Simulation summary

| Crystal | Symmetry | System | Functional | Remark | Result | experiment |
|---|---|---|---|---|---|---|
| TbNiBi | F-43m | - | HISS | - | magnetic moment per atom 2.00 μ_B/atom | - |
| Ca$_{2}$MgCo$_{2}$ | Immm | on the lattice of Ca2MgRh2 | HSE | - | calculated bandgap 0.00 eV | - |
| MgIrRhAl | F$\bar{4}$3m | - | SOGGA | - | D(E) averaged from about 0.2 eV below to about 0.2 eV above E$_{F}$ 0.263 states/eV per atom; Fermi-surface average of v$_{F}$ 9.379 10⁵ m/s; Hill shear modulus 111.2 GPa; E$_{VRH}$ 280.1 GPa; elastic constant C$_{11}$ 326.3 GPa; elastic constant C$_{12}$ 127.2 GPa | - |
| Ca$_{2}$ScAgS$_{4}$ | P2/m | - | WC | - | hole effective mass (harmonic mean over directions) 0.522 m_0 | - |
| InVF$_{6}$ | Fm$\bar{3}$m | - | PET-OMat-S (machine-learned potential) | - | Hill shear modulus 39.72 GPa; E$_{VRH}$ 104.1 GPa; elastic constant C$_{11}$ 233.5 GPa; elastic constant C$_{12}$ 20.32 GPa; elastic constant C$_{44}$ 17.51 GPa; polycrystalline Poisson's ratio ν (Hill average) 0.310 | - |
| Fe$_{2}$Pd$_{3}$Ni$_{3}$ | Pmmm | -1% biaxial strain in the (001) plane | HSE | - | D(E) averaged from about 0.2 eV below to about 0.2 eV above E$_{F}$ 0.260 states/eV per atom; spin polarization near the Fermi level -27.23 %; maximum site-projected spin moment 3.647 μB | - |
| Ta$_{4}$FeIr$_{3}$ | I4/mmm | on the lattice of Hf4FeIr3 | rev-vdW-DF2 | - | magnetic moment per atom 0.25 μ_B/atom | - |
| PdGa$_{2}$F$_{8}$ | C2/m | at 4 GPa | r²SCAN+rVV10 | - | largest Ga–ligand distance in the first coordination shell 1.994 Å; relative change in volume ΔV/V$_{0}$ -5.817 % | - |
| ordered MnSn$_{0.5}$Ge$_{0.5}$ | I4mm | - | GGA-PBEsol | - | D(E) averaged from about 0.2 eV below to about 0.2 eV above E$_{F}$ 0.549 states/eV per atom; Fermi-surface average of v$_{F}$ 1.377 10⁵ m/s | - |
| lead diselenide | Fm$\bar{3}$m | - | TM | - | volume 28.7 Å^3/atom | - |
| beta-quartz silicon(IV) oxide | - | -0.8% uniaxial strain along [0001] | LDA | - | CBM effective mass 0.53 m_0 | SiO2 (amorphous): electron mass = 0.5 m_e (film, tunnelling effective mass, thermally grown thin oxide, Fowler-Nordheim tunnelling) |
| BaSrHgSi | F$\bar{4}$3m | - | PET-OMAD-S (machine-learned potential) | - | bulk modulus K 34 GPa | - |
| Ti$_{2}$Au$_{4}$Cd$_{3}$ | P$\bar{3}$m1 | - | SOGGA | - | volume 17.4 Å^3/atom | - |
| MgNb$_{5}$O$_{12}$ | C2 | - | SOGGA | doubtful: a missing or small moment may come from starting with too little spin, or none | calculated bandgap 0.00 eV | - |
| NbCo$_{2}$Pt | Fm$\bar{3}$m | - | r²SCAN | - | magnetic moment per atom 0.89 μ_B/atom | - |
| monoclinic Nb6C5 | C2/m | - | SG4 | - | volume 11.9 Å^3/atom | volume = 12.00 Å³/atom (diffraction) |